hexagonal HfB2 | DFT (PBEsol) | bulk modulus 266 GPa [lab value: bulk modulus = 222 GPa]
ZB GaAs, +2.4% biaxial strain in the (001) plane | DFT (PBEsol) | transverse speed of sound in a polycrystal 2.830 km/s | elastic Debye temperature 326.8 K [lab value: unstrained GaAs (F-43m): transverse speed of sound = 3.35 km/s (single crystal, 300 K, piezoelectrically active shear mode); unstrained GaAs (zinc blende, F-43m): Debye temperature = 360 K (calorimetric)]
AlB2-type TiB2 (P6/mmm), -1.2% uniaxial strain along [1-100] | DFT (PBEsol) (remark: without LO-TO splitting) | highest zone-center phonon frequency 938 cm⁻¹
LuY2B6 (R-3m) | DFT (PBE) | formation energy -0.61 eV per atom
white tin (Sn) | DFT (PBEsol) | lowest optical phonon at the zone centre (negative if imaginary) 43.97 cm⁻¹ | resistivity from phonons at 300 K (in the basal plane) 8.586 μΩ cm | resistivity from phonons at 300 K (along c) 13.83 μΩ cm | electron-phonon coupling constant λ 0.776 | electrons' mean free path at 300 K 9.145 nm [lab value: resistivity = 9.9 μΩ cm (β, single crystal, in the basal plane, 298 K), resistivity = 13.1 μΩ cm (single crystal, along c, at normal temperature), electron–phonon coupling constant = 0.7]
AlCuTi (I4mm) | DFT (PBE) | calculated band gap 0.00 eV
AlAu2Ti (Fm-3m) | PET-OMAD-S (machine-learned potential) | volume 16.2 Å³ per atom
L12 MgAg3 | r2SCAN+D3(BJ) | volume 17.0 Å³ per atom [lab value: volume = 17.34 Å³/atom (diffraction)]
Sc2GaN3 (I4/mmm), -1.5% uniaxial strain along [001] | DFT (PBEsol) | mean electron effective mass 0.24 electron masses
rutile SnO2 (P42/mnm), started as Pnnm | rSCAN | energy relative to the rutile structure 0.000 meV/atom
ZnMg3O4 (I4/mmm), +1.2% biaxial strain in the (001) plane | DFT (PBEsol) | strain normal to the (001) plane -0.905 %
Ti (Fm-3m), at 12 GPa | DFT (r2SCAN) | resistivity at 300 K 32.8 μΩ cm [lab value: Ti (P63/mmc) at ambient pressure: resistivity = 41.7 μΩ cm (298 K)]